Simulation summary

When In2AlP2As [P3m1] is calculated with PBEsol (remark: doubtful), the direction-averaged optical dielectric constant is 10.87, the average lattice thermal conductivity at room temperature is 31.27 W/m-K, the lattice thermal conductivity perpendicular to the c axis at room temperature is 33.89 W/m-K, the c-axis lattice thermal conductivity at room temperature is 26.01 W/m-K, the directionally averaged lattice thermal conductivity at room temperature without isotope scattering is 31.37 W/m-K and the long-wavelength index of refraction (isotropic average) is 3.297. We ran r2SCAN on Ba2Al3InSe4Te4 [Pm] and found that its direction-averaged optical dielectric constant is 5.560 and its long-wavelength index of refraction (isotropic average) is 2.358. When MgGeTe2 [R-3m] is calculated with PBEsol (remark: doubtful), the direction-averaged optical dielectric constant is 19.28 and the long-wavelength index of refraction (isotropic average) is 4.391. When ZnAlAsO [Pca21] is calculated with PBEsol (remark: doubtful), the direction-averaged optical dielectric constant is 9.302 and the long-wavelength index of refraction (isotropic average) is 3.050. When NaLiCdO2 [P3m1] (biaxially strained by -1.5% in the (11-20) plane) is calculated with LDA (remark: doubtful), the direction-averaged optical dielectric constant is 4.583 and the long-wavelength index of refraction (isotropic average) is 2.141. We ran PBEsol on Ca2BrF3 [Pn-3m] and found that its direction-averaged optical dielectric constant is 2.716, its long-wavelength index of refraction (isotropic average) is 1.648 and its birefringence (ne − no) is 0.000. We ran r2SCAN on RbCsAg3AuSb2 [Cm] (remark: doubtful) and found that its direction-averaged optical dielectric constant is 9.632 and its long-wavelength index of refraction (isotropic average) is 3.103. We ran LDA+U on AuAlI4 [I-4] and found that its direction-averaged optical dielectric constant is 4.711, its long-wavelength index of refraction (isotropic average) is 2.171 and its birefringence (ne − no) is 0.074. When BaSr2PbSb2O [I4mm] is calculated with PBEsol (remark: doubtful), the direction-averaged optical dielectric constant is 17.46 and the long-wavelength index of refraction (isotropic average) is 4.179. We ran r2SCAN on BaHN [I4mm] and found that its direction-averaged optical dielectric constant is 4.518, its long-wavelength index of refraction (isotropic average) is 2.126 and its birefringence (ne − no) is -0.092. When TaIrSi [F-43m] is calculated with AK13, the direction-averaged optical dielectric constant is 16.57, the long-wavelength index of refraction (isotropic average) is 4.070 and the birefringence (ne − no) is 0.000. When InGa3Al2P6 [Pmm2] is calculated with PBEsol (remark: doubtful), the direction-averaged optical dielectric constant is 9.940, the average lattice thermal conductivity at room temperature is 29.47 W/m-K, the directionally averaged lattice thermal conductivity at room temperature without isotope scattering is 29.89 W/m-K and the long-wavelength index of refraction (isotropic average) is 3.153. When LaScO3 [R-3] is calculated with r2SCAN, the direction-averaged optical dielectric constant is 4.385, the long-wavelength index of refraction (isotropic average) is 2.094 and the birefringence (ne − no) is -0.050. When LaScO3 (Pnma) is measured, the refractive index is 2.11 (film, ellipsometry at 400 nm). When Cs4Pt2S2TeSe [Cm] (pressurized to 4 GPa) is calculated with PBEsol (remark: doubtful), the direction-averaged optical dielectric constant is 7.008 and the long-wavelength index of refraction (isotropic average) is 2.647. We ran PBEsol on BeHgZn2Te4 [P-4m2] (remark: doubtful) and found that its direction-averaged optical dielectric constant is 10.05 and its long-wavelength index of refraction (isotropic average) is 3.170. When CdMgZnTe3 [Cc] is calculated with r2SCAN, the direction-averaged optical dielectric constant is 6.616 and the long-wavelength index of refraction (isotropic average) is 2.572. We ran LDA on Cd4SiGeO8 [F-43m] (remark: doubtful) and found that its direction-averaged optical dielectric constant is 4.714 and its long-wavelength index of refraction (isotropic average) is 2.171. When Cs2I2S5O [Cm] is calculated with r2SCAN, the direction-averaged optical dielectric constant is 4.683 and the long-wavelength index of refraction (isotropic average) is 2.164. When CdAlSbTe [Cm] is calculated with PBEsol (remark: doubtful), the direction-averaged optical dielectric constant is 10.56 and the long-wavelength index of refraction (isotropic average) is 3.250. When InCl [Cmcm] (+0.75% biaxial strain in the (001) plane) is calculated with PBEsol (remark: doubtful), the direction-averaged optical dielectric constant is 7.238 and the long-wavelength index of refraction (isotropic average) is 2.690. We ran r2SCAN on MoN2 [P-6m2] (remark: doubtful) and found that its direction-averaged optical dielectric constant is 14.88 and its long-wavelength index of refraction (isotropic average) is 3.858. We ran r2SCAN on Lu4N2Te2Se [C2/m] and found that its direction-averaged optical dielectric constant is 7.447 and its long-wavelength index of refraction (isotropic average) is 2.729. When tetragonal YOF (sheared by +4.5% between the [110] and [001] axes) is calculated with LDA, the direction-averaged optical dielectric constant is 3.446 and the long-wavelength index of refraction (isotropic average) is 1.856. As measured, unstrained YOF (tetragonal, P4/nmm) has a refractive index of 1.728 (at 589 nm, middle principal value). When Sr4SnTe5 [I4/mmm] (+1.5% uniaxial strain along [001]) is calculated with PBEsol (remark: doubtful), the direction-averaged optical dielectric constant is 10.73 and the long-wavelength index of refraction (isotropic average) is 3.276. When Ba4Sb3AsO14 [C2/m] is calculated with r2SCAN, the direction-averaged optical dielectric constant is 4.094 and the long-wavelength index of refraction (isotropic average) is 2.023. When SrLaPSe [R3m] (biaxially strained by -0.8% in the (0001) plane) is calculated with PBEsol (remark: doubtful), the direction-averaged optical dielectric constant is 9.137 and the long-wavelength index of refraction (isotropic average) is 3.023. When MgSe [Cm] is calculated with r2SCAN, the direction-averaged optical dielectric constant is 4.237 and the long-wavelength index of refraction (isotropic average) is 2.058. As measured, MgSe (phase not stated) has a refractive index of 2.42 (at 589 nm). As measured, MgSe (rock salt, Fm-3m) has an electronic permittivity of 5.9. When K2MgGeSe4 [I-42m] (under biaxial strain of +3.6% in the (110) plane, other dimensions fixed) is calculated with r2SCAN+D3(BJ), the direction-averaged optical dielectric constant is 4.484 and the long-wavelength index of refraction (isotropic average) is 2.118. When Cs6Au4BrCl [I4/mmm] is calculated with r2SCAN+D3(BJ), the direction-averaged optical dielectric constant is 4.256, the long-wavelength index of refraction (isotropic average) is 2.063 and the birefringence (ne − no) is -0.095. When Cu2YGaSe4 [I-42m] is calculated with PBEsol (remark: doubtful), the direction-averaged optical dielectric constant is 9.169 and the long-wavelength index of refraction (isotropic average) is 3.028. When LiIrS2 [R-3m] is calculated with PBEsol (remark: doubtful), the direction-averaged optical dielectric constant is 11.45 and the long-wavelength index of refraction (isotropic average) is 3.384. When Ga4SiGe3O14 [R-3m] (on the lattice of In4SiGe3O14) is calculated with r2SCAN (remark: doubtful), the direction-averaged optical dielectric constant is 4.866 and the long-wavelength index of refraction (isotropic average) is 2.206.